Simulation summary

- Zn2SiO4-III (Pnma): hybrid DFT (HSE06) calculated minimum direct band gap 4.69 eV; vs observed: Zn2SiO4 (willemite, R-3): band gap 5.4 eV
- CaFe2O4-type BaGd2O4: DFT (r2SCAN) r2SCAN BTE mean free path Λ50 at 50% thermal conductivity accumulation at 300 K 27.2 nm, four-phonon contribution to the total scattering rate of heat-carrying phonons at 300 K (BTE, r2SCAN) 6.2 %
- KSn2 (P6_3/mmc, #194): DFT (r2SCAN) ρph(300 K) along the best-conducting direction (r2SCAN) 39.78 uOhm cm
- Sr2OTe (P4/nmm, #129): HSEsol electronic part of the relative permittivity (εel) 4.35, wavenumber of the lowest optical phonon at the Γ point 25 cm⁻¹, highest zone-centre vibrational frequency including the LO shift 386 cm⁻¹
- Lu2UO6 (Immm, #71), temperature: 300: hybrid DFT (HSE06) lattice thermal conductivity along the most conductive direction at 300 K from the Boltzmann transport equation with HSE06 6.97 W/(m K), orientation-averaged phonon thermal conductivity at 300 K excluding phonon-isotope scattering (BTE with the HSE06 hybrid functional) 6.57 W/(m K), 4-phonon scattering normalised by total scattering for heat-transporting modes at 300 K (phonon Boltzmann equation, HSE06 hybrid DFT) 6.6 %, HSE06 BTE mean free path Λ50 at 50% thermal conductivity accumulation at 300 K 15.5 nm, a-axis lattice thermal conductivity at 300 K (BTE, HSE06) 6.23 W/(m K), HSE06 phonon thermal conductivity in the b direction at 300 K from Boltzmann transport theory 6.97 W/(m K)
- Sn2SiTe6 (C2/c): r2SCAN+rVV10 density 5.24 g/cm^3, signed distance to the hull of all other phases (positive above) 97 meV/atom, atomization energy per atom 3.05 eV/atom
- DyPt4In4 (P6_3/mmc, #194): DFT (r2SCAN) density 12.87 g/cm^3, signed distance to the hull of all other phases (positive above) -4 meV/atom, density of states at the Fermi energy 0.37 per eV per atom
- CeFe2Al8 (Pbam, #55): DFT (r2SCAN) largest atomic magnetic moment 1.67 Bohr magnetons, spontaneous magnetization 0.00 T, magnitude of the spin polarisation of the Fermi-level density of states 0.00 %
- Sr4BiNTe (P4/nmm, #129): r2SCAN+rVV10 atomic volume 31.6 Å³/atom
- SrZnO2 (Pnma, #62): DFT (r2SCAN) clamped-ion dielectric constant ε∞ for polaron modeling 3.88, static relative permittivity εs entering the polaron model 13.0
- Na2ZnSiO4 (Pc, #7): DFT (r2SCAN) atomic volume 12.5 Å³/atom; vs observed: volume 12.51 Å³/atom (diffraction)
- 1T-ZrS2: r2SCAN+rVV10 shear modulus 26 GPa, elastic modulus (E) 63 GPa
- Ni18MnO20 (I4/mmm, #139): r2SCAN+U ΔEf -1.28 eV/atom
- HgZnTe2 (I-42d, #122): AMSET without the carriers' screening of phonons (r2SCAN's bands fitted to HSE06's, with spin-orbit coupling) AMSET-calculated hole mobility μh at 600 K 31 cm² V⁻¹ s⁻¹, AMSET-calculated p-type power factor maximized over carrier concentration at 600 K 12.4 μW/(cm K²), AMSET-predicted Seebeck coefficient α at nh = 10¹⁹ cm⁻³ and T = 600 K 352 uV/K, dimensionless figure of merit at 600 K, optimized over hole concentration, for an assumed phonon thermal conductivity 0.51, second-best-axis μp at 600 K computed with AMSET 29 cm² V⁻¹ s⁻¹, inverse hole lifetime due to polar phonons in the impurity-free crystal at 600 K 113.5 per ps
- orthorhombic Bi2SiO5 (Cmc2_1, #36): DD-r2SCANH with spin-orbit coupling calculated VBM–CBM gap 4.57 eV
- BaLaCuTe3 (Pnma): HSE06 with spin-orbit coupling where it matters, averaged at 300 K, over all directions ⟨mh*⟩ (HSE06) 0.64 m₀